- strontium zinc hydride Sr2ZnH6 (I4/mmm, No. 139): GGA-PBEsol conduction-band effective mass 0.41 m₀
- ThAl2C (R-3m): GGA-PBEsol (remark: doubtful: it relaxed to a cell whose proportions differ from the given one's by over 8%) formation energy from the elements 0.18 eV atom⁻¹
- Co-Ni-Al compound CoNiAl2 (Cmcm, No. 63), under biaxial strain of +2% in the (001) plane, other dimensions fixed: GGA-PBE average nearest-neighbor distance 2.504 Å, smallest first-neighbour distance of aluminum 2.501 Å, longest Al–X distance (X = first-shell neighbor) 2.930 Å
- ZnN2H4S (P2_1, No. 4): LDA computed E_g (direct) 2.960 eV
- rock-salt CdS (Fm-3m, No. 225), initial structure: rock salt: PBE+D3(BJ) mean atomic volume 20.0 Å3/atom; vs measured: CdS (F-43m): volume = 24.81 Å³/atom (diffraction)
- ordered HfSn0.5Si0.5O4 (P-1, No. 2), +1% equibiaxial strain in (010): GGA-PBEsol elastic strain energy 2.378 meV atom⁻¹, direction-averaged in-plane stress σ_ip (positive for tension) 3.681 GPa
- Mg3PSb (P3m1, No. 156), external pressure of 2 GPa: GGA-PBEsol mean atomic volume 21.7 Å3/atom
- double perovskite Ba2ScNbO6: GGA-PBE lowest optical-branch frequency at the BZ center (negative for an imaginary mode) 88.41 cm^-1, ε_∞ (isotropic average) 5.183, zero-frequency electronic refractive index (directional average) 2.277, extraordinary minus ordinary refractive index 0.000
- hafnium zirconium titanium nitride HfZr2Ti3N6 (P3m1, No. 156): GGA-PBE formation energy from the elements -1.71 eV atom⁻¹
- tin hafnium oxide SnHfO4 (P2_1/c, No. 14): GGA-PBE crystal density 7.882 g cm⁻³, average nearest-neighbor distance 2.086 Å, unit cell dimension a 5.835 Å, b lattice parameter 4.842 Å, lattice parameter c 5.822 Å, conventional unit cell angle β 112.3 degrees
- titanium vanadium silicide TiVSi4 (Amm2, No. 38): GGA-PBE N(E) within ~0.2 eV of E_F 0.489 states/eV per atom
- monoclinic Ga2S3, shear strain of +2.25% between the [100] and [010] directions: PBE+D3 computed E_g 1.59 eV; vs measured: unstrained Ga2S3 (Cc): band gap = 3.2 eV
- pre-perovskite PbTiO3, -1.5% equibiaxial strain in (110): PBE0 computed E_g (direct) 4.468 eV
- cubic Laves phase LaIr2: GGA-PBEsol (remark: doubtful) N(E) within ~0.2 eV of E_F 0.538 states/eV per atom
- cobalt iron nitride CoFeN2 (P-4m2, No. 115): GGA-PBE mean atomic volume 9.5 Å3/atom
- Nd2Co2Pt6As (Amm2): GGA-PBE unit cell dimension a 4.278 Å, b lattice parameter 17.96 Å, lattice parameter c 5.223 Å